Simulation summary

DD-RSH-CAM predicts that AlOCl (Pmmn) has a computed band-gap energy of 9.3 eV.
DFT (PBEsol) predicts that CaTlO6I (P312) (at the lattice parameters of BaTlO6I) (remark: without LO-TO splitting) has a highest Γ-point phonon frequency of 617 1/cm.
PET-OMAD-S+D3(BJ) (machine-learned potential) gives ordered CdS0.6Te0.4 (I-4m2) (under uniaxial strain of -0.75% in the [001] direction) a lowest q = 0 optical phonon frequency ν_opt (minus sign if imaginary) of 24.70 1/cm.
DFT (r2SCAN) gives Sc3Al (Pm-3m) (remark: doubtful: two programs disagree under PBEsol) an EPC constant λ of 0.508.
As measured, Li2ZnGeS4 (Pc) has a volume of 19.84 Å³/atom (296 K, diffraction). r²SCAN+SOC predicts that Li2ZnGeS4 (I-42m) has an atomic volume of 20 Å^3/atom.
DFT (PBEsol) predicts that Y3CuAl3Sn2 (P-62m) has a lowest q = 0 optical phonon frequency ν_opt (minus sign if imaginary) of 89.06 1/cm, a phonon-limited basal-plane resistivity at 300 K of 28.53 micro-ohm cm, a phonon resistivity ρ_ph parallel to c at T = 300 K of 35.66 micro-ohm cm, an EPC constant λ of 0.332 and a conduction-electron mean free path at 300 K of 6.901 nm.
r²SCAN+rVV10 predicts that LiHfPtTl (F-43m) has a directional harmonic mean hole mass ⟨1/m_h*⟩⁻¹ of 0.457 m₀.
MACE-MPA-0 (machine-learned potential) gives In5N2P2As (Imm2) a formation energy from the elements of 0.0 eV/atom.